{"formula": "orthorhombic titanium niobium phosphide (TiNbP2)", "sg": "#44", "xc": "MACE-MPA-0 (machine-learned potential)", "formation energy [eV per atom]": -1.06}
{"formula": "SnGeSi4O12", "sg": "C2", "xc": "GGA-PBE", "mean separation ⟨d⟩ between germanium and its 4 closest neighbors [angstrom]": 1.774, "mean separation ⟨d⟩ between tin and its 4 closest neighbors [angstrom]": 1.941}
{"formula": "monoclinic Hf1 S2 Se2 Zr1", "sg": "#6", "case": "neutral H interstitial defect, vs. pure elements, 24 atoms/cell", "xc": "PBE+D3(BJ)", "formation energy E_f [eV]": 0.71}
{"formula": "tetragonal yttrium gallium aluminum nitride (YGaAl2N4)", "sg": "#111", "case": "neutral Y vacancy, periodic cell with 32 atoms", "xc": "GGA-PBEsol", "total spin moment m_s of the cell [Bohr magnetons]": 3, "maximum atom-resolved spin moment [Bohr magnetons]": 0.318}
{"formula": "MgZnO2", "sg": "P3m1", "case": "(11-20) surface, 8.2 Å film", "xc": "GGA-PBE", "electron affinity [eV]": 3.16}
{"formula": "tetragonal Cs1 F4 H2 K1", "sg": "#97", "case": "neutral K-on-Cs antisite, 32-atom supercell at -1.5% (001) epitaxial strain", "xc": "HSE06@PBE", "computed widest band gap in the vicinity of the Fermi level [eV]": 8.708, "computed energy of the lowest unoccupied state relative to the highest occupied state [eV]": 8.708}
{"formula": "In3GaP4", "sg": "Amm2", "xc": "LDA", "computed widest band gap in the vicinity of the Fermi level [eV]": 0.323, "computed energy of the lowest unoccupied state relative to the highest occupied state [eV]": 0.323, "experiment": "In0.75Ga0.25P (P63mc): band gap 1.6 eV (nanostructure, 10 K, photoluminescence assigned to band-to-band emission)"}
{"formula": "monoclinic C3 Si5 Sn2", "sg": "#8", "xc": "r²SCAN", "formation energy [eV per atom]": 0.30}